Simulation summary

HSE06 gives MgRhZn (space group Amm2) (+2% biaxial strain in the (100) plane) a V/N of 15.1 Å³ per atom. PET-MAD-S 1.6 (machine-learned potential) predicts that Cd4SSe3 (space group R3m, rhombohedral) has a V/N of 27.9 Å³ per atom. LDA gives MgZn3Se4 (space group P3m1, trigonal) a V/N of 22.8 Å³ per atom. PBEsol predicts that Cs2KNaOI2 (space group Immm, orthorhombic) (+2.4% isotropic strain within the (001) plane) has a V/N of 38.0 Å³ per atom. LDA predicts that Ta4Zr2C3 (space group P3m1) has a V/N of 14.1 Å³ per atom. PET-OMAD-S+D3(BJ) (machine-learned potential) gives YInAl2N4 (space group I-4, tetragonal) a V/N of 12.9 Å³ per atom. r2SCAN gives Ba2SrCaS4 (space group P2/m, monoclinic) (under uniaxial strain of +1.5% in the [100] direction) a V/N of 29.3 Å³ per atom. r²SCAN+D3(BJ) predicts that Sr2H3Br (space group P-3m1, trigonal) has a V/N of 17.7 Å³ per atom. PET-OMAD-S (machine-learned potential) predicts that PtRh (space group R-3m) has a V/N of 14.2 Å³ per atom. PBEsol predicts that Ba2HgP2 (space group I4/mmm, tetragonal) has a V/N of 34.0 Å³ per atom. r2SCAN gives BaSr2S3 (space group Immm, orthorhombic) a V/N of 31.1 Å³ per atom. r²SCAN+D3(BJ)-ATM predicts that half-Heusler TiPtGe has a V/N of 17.4 Å³ per atom. r2SCAN predicts that ZrTa2Al4 (space group I4/mmm) has a V/N of 17.4 Å³ per atom. PBEsol gives Nowotny–Juza LiMgAs a V/N of 19.4 Å³ per atom. SevenNet-l3i5 (machine-learned potential) predicts that Pb4SSeTe2 (space group R3m, rhombohedral) (under 3 GPa pressure) has a V/N of 30.0 Å³ per atom. TM gives ScAuC2 (space group Amm2) a V/N of 13.4 Å³ per atom. PBEsol+D3(BJ) gives BaSrCa2Li (space group P4/mmm, tetragonal) a V/N of 42.6 Å³ per atom. BEEF-vdW predicts that BaCu3O4 (space group Cmmm, orthorhombic) (under uniaxial strain of +3% in the [001] direction) has a V/N of 16.2 Å³ per atom. In experiments on unstrained BaCu3O4 (Cmmm), the volume is 14.80 Å³/atom (diffraction). PET-OMAD-S+D3(BJ) (machine-learned potential) gives LiNbO3-type ZnTiO3 (space group R3c, rhombohedral) (under uniaxial strain of -4.5% in the [0001] direction) a V/N of 9.8 Å³ per atom. PBEsol gives K4H2SeSI2 (space group Pm) a V/N of 31.2 Å³ per atom. PET-OMAD-S (machine-learned potential) predicts that Sn3SiGe4 (space group Cm) has a V/N of 26.7 Å³ per atom. vdW-DF2 predicts that NbF4 (space group I4/mmm) has a V/N of 14.1 Å³ per atom. r2SCAN predicts that Zr2ZnN (space group C2/m, monoclinic) has a V/N of 16.1 Å³ per atom. PBEsol gives AlB2As3 (space group I-4m2, tetragonal) (under 5 GPa pressure) a V/N of 15.8 Å³ per atom. HSE06+D3 predicts that CH4 (space group I-43m) (at 1.5 GPa) (remark: doubtful: two programs disagree under rVV10) has a V/N of 7.6 Å³ per atom. r2SCAN gives SrCaAu2P2 (space group Imm2, orthorhombic) a V/N of 22.0 Å³ per atom. PBEsol predicts that NiB4 (space group R-3m, rhombohedral) (+2% isotropic strain within the (0001) plane) has a V/N of 7.4 Å³ per atom. HSE06 gives Au2In5Sn3 (space group P1) a V/N of 24.9 Å³ per atom. rSCAN predicts that LiScS2 (space group P-3m1) has a V/N of 18.0 Å³ per atom. r2SCAN gives Ni2AuPb (space group P4/mmm, tetragonal) a V/N of 15.3 Å³ per atom. rVV10 gives InGaS3 (space group Cmc21, orthorhombic) (+0.75% isotropic strain within the (010) plane) a V/N of 23.3 Å³ per atom. r2SCAN predicts that FeAuF6 (space group R-3) has a V/N of 13.6 Å³ per atom.